According to PET-MAD-S 1.6 (machine-learned potential), the (010) Pb4SSeTe2 surface (space group C2/m) (t_film = 8.8 Å) has a surface energy of 0.3 J/m2.
According to AM05, neutral lithium in an interstitial position in Ba3Ti2MnO9 (barium titanium manganese oxide) (space group P-3m1) (cell size N_atoms = 45) has a computed widest gap near the Fermi level of 1.038 eV and a computed gap between filled and empty levels of 0.085 eV.
At the CHGNet 0.3.0 (machine-learned potential) level, the (001) surface of GdP5 (space group P21/m) (15.5 Å film) (remark: doubtful: the cells may differ in a second way, such as a distortion that only some of them made, so their differences needn't come from the stated change) shows a surface energy of 0.5 J/m2.
At the DFT (LDA) level, Mg2InBi intermetallic (space group Pmmn) (remark: doubtful: it includes the strain energy of another functional's geometry) shows an energy of formation of -0.1 eV/atom.
At the HSE06+D3 level, an ultrathin sheet of SiSbTe3 (space group R-3) (2-layer) shows a computed smallest direct gap of 1.517 eV. In experiments on bulk SiSbTe3 (R-3), the band gap is 0.6 eV (powder, optical absorption edge).
According to r2SCAN+rVV10, inverse spinel nickel ferrite (space group Imma) has a largest spin moment on one atom of 4.104 μB. Experiment gives NiFe2O4 (inverse spinel, Fd-3m) an ordered moment of 4.73 μB (for Fe, octahedral B site, neutron diffraction).
According to r2SCAN+D3(BJ), Sr2SnO4 (space group Cmce) has an energy of formation of -2.7 eV/atom.
According to DFT (r2SCAN), the (11-20) face of NiCuSn2 intermetallic (space group P-3m1) (t_film = 8.0 Å) has a surface energy of 1.2 J/m2.